| Crystal | Space group | System | Theory | Remark | Result | expt. |
|---|---|---|---|---|---|---|
| NaNiO2 (sodium nickel oxide) | P21/c, No. 14 | +3% biaxial strain in (001), no Poisson relaxation | PET-OMat-S (machine-learned potential) | - | strain energy per atom 12.89 meV/atom; average in-plane stress (tensile positive) 6.305 GPa | - |
| AlTaO4 (aluminum tantalum oxide) | Cmc21, No. 36 | - | PBEsol | - | mean atomic volume 11.9 Å³/atom | AlTaO4 (C2/m): volume = 11.73 Å³/atom (diffraction) |
| NaCrSe2 (sodium chromium selenide) | R-3m, No. 166 | lattice fixed to that of NaCrS2 | PBEsol | - | average nearest-neighbor distance ⟨d_NN⟩ 2.528 Å; Se-site bond length averaged over the 3 nearest neighbours 2.451 Å | - |
| Co2NiGe6 (cobalt nickel germanide) | P-3m1, No. 164 | - | SevenNet-0 (machine-learned potential) | - | formation energy from the elements -0.20 eV/atom | - |
| CoCl2 (cobalt chloride) | C2/m, No. 12 | - | optB86b-vdW | - | total magnetic moment per atom 0.00 μ_B/atom | - |
| ordered GaP0.5As0.5 | Cm, No. 8 | (001)-plane biaxial strain: +4.5% | PET-OMAD-S (machine-learned potential) | - | strain energy per atom 32.42 meV/atom; average in-plane stress (tensile positive) 5.131 GPa | - |
| SnZrO3 (tin zirconium oxide) | Pm-3m, No. 221 | at 5 gigapascals | BLYP | - | bulk modulus 168 GPa | - |
| Sr2SnZrO6 | P4/mmm | - | HSE06@PBE | - | computed E_g^dir 4.405 eV | - |
| Y3Sc4N7 (yttrium scandium nitride) | Cm, No. 8 | - | PBE | - | energy difference ΔE with respect to the C2/m arrangement having 48% dissimilar-atom pairs 2.807 meV/atom | - |
| Al2BN6Y3 | P3m1, No. 156 | - | PBE | - | electron effective mass 0.26 m0 | - |
| intermetallic AgAl | R-3m, No. 166 | (0001)-plane biaxial strain: +2.4% | PBE | - | mean density of states in a window of roughly ±0.2 eV centred on E_F 0.358 states/eV per atom; avg. Fermi velocity v_F 10.15 10⁵ m/s | - |
| Ga2TeS | R-3m | - | r2SCAN | - | density ρ 5.791 g cm⁻³; average nearest-neighbor distance ⟨d_NN⟩ 2.736 Å; cell parameter a 3.931 Å; unit-cell edge length c 19.23 Å; Ga-site bond length averaged over the 6 nearest neighbours 2.781 Å | - |
| ZrSnTe4 (zirconium tin telluride) | - | ultrathin sheet | LDA | - | mean density of states in a window of roughly ±0.2 eV centred on E_F 0.346 states/eV per atom | - |
| Ge2Si4W3 | Cm, No. 8 | (001)-plane biaxial strain: +1.5% | PBE | - | mean atomic volume 14.6 Å³/atom | - |
| ordered Hf0.25Zr0.75S2 | P-43m, No. 215 | - | SevenNet-0+D3(BJ) (machine-learned potential) | - | min. optical phonon freq. at Γ (imag. as negative) 74.55 cm^-1 | - |
| CHf4N3 | Pmmm, No. 47 | under uniaxial strain of -1.2% in the [001] direction | PBE | - | mean density of states in a window of roughly ±0.2 eV centred on E_F 0.279 states/eV per atom; strain energy per atom 2.164 meV/atom; uniaxial stress σ (positive in tension) -4.877 GPa | - |
| CaCd2Mg2Se6Zn | Cm, No. 8 | - | LDA | doubtful: it includes the strain energy of another functional's geometry | formation energy from the elements -0.96 eV/atom | - |
| Ba2NbRuO6 (barium niobium ruthenium oxide) | Fm-3m, No. 225 | - | SevenNet-l3i5 (machine-learned potential) | - | min. optical phonon freq. at Γ (imag. as negative) 106.9 cm^-1 | - |
| Li2VNbO6 (lithium vanadium niobium oxide) | R-3, No. 148 | - | SevenNet-l3i5 (machine-learned potential) | - | stiffness matrix element C44 89.32 GPa; polycrystalline Poisson's ratio ν (Hill average) 0.262; longitudinal wave speed c_L in a polycrystal 7.697 km/s; aggregate shear-wave velocity V_S 4.372 km/s; Debye temperature from elastic constants 664.6 K | - |
| SrNbO3 (strontium niobium oxide) | Cmcm, No. 63 | at 5 gigapascals | r2SCAN | - | mean atomic volume 12.4 Å³/atom | SrNbO3 (Pnma) at ambient pressure: volume = 13.07 Å³/atom (diffraction) |
| Ag2HfMoF12 (silver hafnium molybdenum fluoride) | Cmmm, No. 65 | - | rev-vdW-DF2 | - | mean atomic volume 15.7 Å³/atom | - |
| Ruddlesden-Popper Sr2HfO4 | I4/mmm | -1% uniaxial strain along [100] | PBE | - | unit-cell edge length c 12.86 Å; density ρ 6.428 g cm⁻³; average nearest-neighbor distance ⟨d_NN⟩ 2.170 Å; distance from oxygen to the closest atom in its first coordination shell 2.037 Å; longest O–neighbour distance in the first coordination sphere 2.107 Å; average lateral strain 0.190 % | - |
| β-AlLi | - | under uniaxial strain of +3% in the [001] direction | PET-OMAD-S (machine-learned potential) | - | strain energy per atom 1.719 meV/atom; uniaxial stress σ (positive in tension) 1.131 GPa | - |
| TiWC (titanium tungsten carbide) | P3m1, No. 156 | - | PBEsol | - | cell parameter a 2.982 Å; unit-cell edge length c 4.791 Å; density ρ 10.97 g cm⁻³; average nearest-neighbor distance ⟨d_NN⟩ 2.103 Å | - |